Computed values

Crystal & Symmetry & Case & Theory & Result & expt. \\
\hline
triclinic Li$_{2}$HPS$_{4}$ & P1 & -3% axial strain along [100] at fixed cross-section & r2SCANh & calculated direct band gap 3.708 eV & - \\
tetragonal Rb$_{5}$RhTeO$_{2}$ & P4/mmm & constrained to the Rb$_{5}$RhSeO$_{2}$ lattice & hybrid DFT (HSE06) & net magnetic moment μ 0.2 μB/atom & - \\
cubic MgNbOsAl & F$\bar{4}$3m & - & vdW-DF & polycrystalline shear modulus in the Voigt-Reuss-Hill approximation 68.41 GPa; E$_{VRH}$ 179.6 GPa; elastic stiffness constant C$_{11}$ 204.9 GPa; elastic stiffness constant C$_{12}$ 136.8 GPa; elastic stiffness constant C$_{44}$ 108.8 GPa & - \\
tetragonal YCu$_{2}$Sn$_{2}$ & P4/nmm & biaxially strained by +2% in the (001) plane & hybrid DFT (HSE06) & calculated electronic band gap 0.0 eV & - \\
tetragonal RbCO & I4/mmm & - & mTASK & calculated direct band gap 5.804 eV & - \\
rhombohedral BiSbSeTe$_{2}$ & R3m & - & PET-OMat-S+D3(BJ) (machine-learned potential) & polycrystalline shear modulus in the Voigt-Reuss-Hill approximation 17.23 GPa; E$_{VRH}$ 44.54 GPa; elastic stiffness constant C$_{11}$ 66.10 GPa; elastic stiffness constant C$_{12}$ 20.77 GPa; elastic stiffness constant C$_{13}$ 27.58 GPa; elastic stiffness constant C$_{33}$ 42.59 GPa & - \\
C52H32N6 & P-1 & - & SevenNet-0+D3(BJ) (machine-learned potential) & cell volume per atom 10 Å³ per atom & volume = 10.63 Å³/atom (295 K, diffraction) \\
orthorhombic TiMoAuAl$_{5}$ & Pmm2 & - & DFT (PBEsol) & D(E) averaged from about 0.2 eV below to about 0.2 eV above E$_{F}$ 0.485 states/eV per atom; polycrystalline shear modulus in the Voigt-Reuss-Hill approximation 77.96 GPa; E$_{VRH}$ 196.6 GPa; polycrystalline Poisson's ratio ν (Hill average) 0.261; polycrystalline longitudinal sound velocity 6.109 km/s; speed of sound (shear waves, polycrystal) 3.476 km/s & - \\